Formula & Space group & System & measured & Theory & Result \\
\hline
CaF2 & Fm-3m & at 16 GPa & CaF2 (Fm-3m) at ambient pressure: Poisson's ratio = 0.28 (single crystal, typical value), longitudinal speed of sound = 6800 m/s, or 6.8 km/s; CaF2 (fluorite, Fm-3m) at ambient pressure: transverse speed of sound = 3.62 km/s, Debye temperature = 479 K (calorimetric) & PBEsol & Poisson's ratio (Voigt–Reuss–Hill average) 0.345; aggregate compressional wave velocity V$_{P}$ 7.778 km s⁻¹; shear sound speed (polycrystalline) 3.779 km s⁻¹; Debye temperature (elastic) 558.9 K \\
B1 lithium chloride & - & - & Poisson's ratio = 0.245 (298 K), longitudinal speed of sound = 5.256 km/s (rock salt, 295 K, Hill average of measured single-crystal constants, ultrasonic pulse), transverse speed of sound = 3.108 km/s (rock salt, 300 K, Hill average of single-crystal constants, ultrasonic pulse), Debye temperature = 422 K (calorimetric, low-temperature limit) & PBEsol & Poisson's ratio (Voigt–Reuss–Hill average) 0.223; aggregate compressional wave velocity V$_{P}$ 5.572 km s⁻¹; shear sound speed (polycrystalline) 3.325 km s⁻¹; Debye temperature (elastic) 433.0 K \\
antifluorite potassium telluride & - & at p = 3 GPa & - & PBEsol & Poisson's ratio (Voigt–Reuss–Hill average) 0.398; aggregate compressional wave velocity V$_{P}$ 3.401 km s⁻¹; shear sound speed (polycrystalline) 1.402 km s⁻¹; Debye temperature (elastic) 140.7 K \\
Mo & Im-3m & - & Poisson's ratio = 0.32, longitudinal speed of sound = 6.37 km/s (bcc, at 2.25 MHz), transverse speed of sound = 3500 m/s (polycrystal), Debye temperature = 380 K (approximate value) & PBEsol & Poisson's ratio (Voigt–Reuss–Hill average) 0.306; aggregate compressional wave velocity V$_{P}$ 6.571 km s⁻¹; shear sound speed (polycrystalline) 3.476 km s⁻¹; Debye temperature (elastic) 465.4 K \\
AlN & F-43m & - & AlN (P63mc): Poisson's ratio = 0.238 (ceramic, hot pressed, 2 um grains, 1% voids), transverse speed of sound = 6280 m/s (ceramic), Debye temperature = 950 K; AlN (wurtzite, P63mc): longitudinal speed of sound = 10127 m/s & LDA & Poisson's ratio (Voigt–Reuss–Hill average) 0.262; aggregate compressional wave velocity V$_{P}$ 10.58 km s⁻¹; shear sound speed (polycrystalline) 6.006 km s⁻¹; Debye temperature (elastic) 914.0 K \\
Na3As-type lithium phosphide & - & under biaxial strain of -1% in the (11$\bar{2}$0) plane & - & PBEsol & Poisson's ratio (Voigt–Reuss–Hill average) 0.170; aggregate compressional wave velocity V$_{P}$ 7.827 km s⁻¹; shear sound speed (polycrystalline) 4.935 km s⁻¹; Debye temperature (elastic) 670.0 K \\
3C-silicon carbide & - & - & Poisson's ratio = 0.17 (β), Vickers hardness = 23 GPa (load 2 N), longitudinal speed of sound = 11.2 km/s (cubic), Debye temperature = 1200 K (3C, quoted as acoustic-phonon Debye temperature, approximate); SiC (P63mc): transverse speed of sound = 7.64 km/s (ceramic, pressureless sintered Enhanced Hexoloy, residual porosity, density 3.156 g/cm3, ultrasonic) & PBEsol & Poisson's ratio (Voigt–Reuss–Hill average) 0.171; Vickers hardness (empirical model) 28.27 GPa; aggregate compressional wave velocity V$_{P}$ 12.10 km s⁻¹; shear sound speed (polycrystalline) 7.622 km s⁻¹; Debye temperature (elastic) 1147 K \\
cesium auride & Pm$\bar{3}$m, No. 221 & at p = 3 GPa & - & PBEsol & Poisson's ratio (Voigt–Reuss–Hill average) 0.343 \\
marshite (copper iodide) & - & - & longitudinal speed of sound = 2.797 km/s (zincblende, single crystal, 300 K, Hill average of single-crystal constants, ultrasonic pulse), Debye temperature = 181 K (zincblende) & PBEsol & Poisson's ratio (Voigt–Reuss–Hill average) 0.349; aggregate compressional wave velocity V$_{P}$ 3.442 km s⁻¹; shear sound speed (polycrystalline) 1.658 km s⁻¹; Debye temperature (elastic) 186.8 K \\
CsCl-type FeTi & - & - & Debye temperature = 529 K (CsCl type, Mossbauer lattice temperature from 78-295 K slope, bare Fe atom mass assumed, 57Fe Mossbauer recoil-free fraction) & PET-OMAD-S (machine-learned potential) & Poisson's ratio (Voigt–Reuss–Hill average) 0.294; aggregate compressional wave velocity V$_{P}$ 6.618 km s⁻¹; shear sound speed (polycrystalline) 3.576 km s⁻¹; Debye temperature (elastic) 513.3 K \\
ordered Cd$_{0.25}$Zn$_{0.75}$O & P$\bar{4}$3m, No. 215 & - & - & PBEsol & Poisson's ratio (Voigt–Reuss–Hill average) 0.396; aggregate compressional wave velocity V$_{P}$ 5.383 km s⁻¹; shear sound speed (polycrystalline) 2.231 km s⁻¹; Debye temperature (elastic) 321.6 K \\
lithium gallium germanide LiGaGe & F$\bar{4}$3m, No. 216 & - & - & PBEsol & Poisson's ratio (Voigt–Reuss–Hill average) 0.180; aggregate compressional wave velocity V$_{P}$ 4.927 km s⁻¹; shear sound speed (polycrystalline) 3.077 km s⁻¹; Debye temperature (elastic) 389.2 K \\
L12 Rh$_{3}$Ta & Pm$\bar{3}$m, No. 221 & - & - & LDA & Poisson's ratio (Voigt–Reuss–Hill average) 0.258; aggregate compressional wave velocity V$_{P}$ 6.125 km s⁻¹; shear sound speed (polycrystalline) 3.497 km s⁻¹; Debye temperature (elastic) 480.2 K \\
L12 AuCu$_{3}$ & - & at p = 12 GPa & AuCu3 (Pm-3m) at ambient pressure: Debye temperature = 284 K & PBEsol & Poisson's ratio (Voigt–Reuss–Hill average) 0.360; aggregate compressional wave velocity V$_{P}$ 4.983 km s⁻¹; shear sound speed (polycrystalline) 2.333 km s⁻¹; Debye temperature (elastic) 341.2 K \\
zinc-blende CdS & F-43m & - & CdS (P63mc): Poisson's ratio = 0.364 (isotropic average of measured elastic constants), longitudinal speed of sound = 4.5 km/s (single crystal, 300 K, piezoelectrically active mode); CdS (hexagonal, point group 6mm, P63mc): transverse speed of sound = 1800 m/s (single crystal, shear mode); CdS (wurtzite, P63mc): Debye temperature = 220 K & PBEsol & Poisson's ratio (Voigt–Reuss–Hill average) 0.370; aggregate compressional wave velocity V$_{P}$ 4.190 km s⁻¹; shear sound speed (polycrystalline) 1.903 km s⁻¹; Debye temperature (elastic) 218.9 K \\
rock-salt scandium arsenide & - & - & - & PBEsol & Poisson's ratio (Voigt–Reuss–Hill average) 0.246; aggregate compressional wave velocity V$_{P}$ 5.800 km s⁻¹; shear sound speed (polycrystalline) 3.364 km s⁻¹; Debye temperature (elastic) 410.4 K \\
zinc-blende boron arsenide & - & - & Poisson's ratio = 0.22 (cubic), Debye temperature = 800 K (zincblende) & PBEsol & Poisson's ratio (Voigt–Reuss–Hill average) 0.152; aggregate compressional wave velocity V$_{P}$ 7.721 km s⁻¹; shear sound speed (polycrystalline) 4.947 km s⁻¹; Debye temperature (elastic) 677.3 K \\
Ba2MgWS6 & Fm-3m & - & - & PBEsol & Poisson's ratio (Voigt–Reuss–Hill average) 0.333; aggregate compressional wave velocity V$_{P}$ 4.526 km s⁻¹; shear sound speed (polycrystalline) 2.265 km s⁻¹; Debye temperature (elastic) 267.8 K \\
BeTe & F-43m & - & - & PET-OMAD-S (machine-learned potential) & Poisson's ratio (Voigt–Reuss–Hill average) 0.229; aggregate compressional wave velocity V$_{P}$ 4.625 km s⁻¹; shear sound speed (polycrystalline) 2.741 km s⁻¹; Debye temperature (elastic) 322.0 K \\
cubic cadmium fluoride & - & - & Poisson's ratio = 0.36 (fluorite, 295 K, Hill average of single-crystal constants, ultrasonic pulse), longitudinal speed of sound = 4.838 km/s (fluorite, 295 K, Hill average of single-crystal constants, ultrasonic pulse), transverse speed of sound = 2.26 km/s (fluorite, 295 K, Hill average of single-crystal constants, ultrasonic pulse), Debye temperature = 317 K (CaF2 type, 298 K, diffraction, X-ray Debye-Waller factors) & PBEsol & Poisson's ratio (Voigt–Reuss–Hill average) 0.368; aggregate compressional wave velocity V$_{P}$ 4.888 km s⁻¹; shear sound speed (polycrystalline) 2.233 km s⁻¹; Debye temperature (elastic) 317.9 K \\
cubic barium stannate & Pm$\bar{3}$m, No. 221 & at p = 5 GPa & BaSnO3 (Pm-3m) at ambient pressure: longitudinal speed of sound = 6.373 km/s (polycrystal, 95% dense, ultrasonic pulse-echo); BaSnO3 (cubic perovskite, Pm-3m) at ambient pressure: transverse speed of sound = 3333 m/s; BaSnO3 (cubic, Pm-3m) at ambient pressure: Poisson's ratio = 0.22 (ceramic, 298 K, about 95% dense, derived from measured E and G), Debye temperature = 522 K (ceramic, from elastic constants) & PBEsol & Poisson's ratio (Voigt–Reuss–Hill average) 0.250; aggregate compressional wave velocity V$_{P}$ 6.550 km s⁻¹; shear sound speed (polycrystalline) 3.783 km s⁻¹; Debye temperature (elastic) 523.2 K \\
Cu3Au-type Cu$_{3}$Pt & - & - & - & PET-OMAD-S (machine-learned potential) & Poisson's ratio (Voigt–Reuss–Hill average) 0.354; aggregate compressional wave velocity V$_{P}$ 4.509 km s⁻¹; shear sound speed (polycrystalline) 2.144 km s⁻¹; Debye temperature (elastic) 310.9 K \\
cubic diamond (carbon) & - & at p = 12 GPa & C (cubic, Fd-3m) at ambient pressure: transverse speed of sound = 12.31 km/s (298 K, quasi-isotropic); C (diamond, Fd-3m) at ambient pressure: Poisson's ratio = 0.068 (isotropic-solid value), longitudinal speed of sound = 18000 m/s, or 18 km/s (average value), Debye temperature = 1860 K (approximate) & PBE & Poisson's ratio (Voigt–Reuss–Hill average) 0.086; aggregate compressional wave velocity V$_{P}$ 18.29 km s⁻¹; shear sound speed (polycrystalline) 12.31 km s⁻¹; Debye temperature (elastic) 2261 K \\
half-Heusler NiSiTi & - & - & - & PBE & Poisson's ratio (Voigt–Reuss–Hill average) 0.252; aggregate compressional wave velocity V$_{P}$ 7.399 km s⁻¹; shear sound speed (polycrystalline) 4.260 km s⁻¹; Debye temperature (elastic) 578.1 K; harmonic mean of the directional hole effective masses 1.115 m_e \\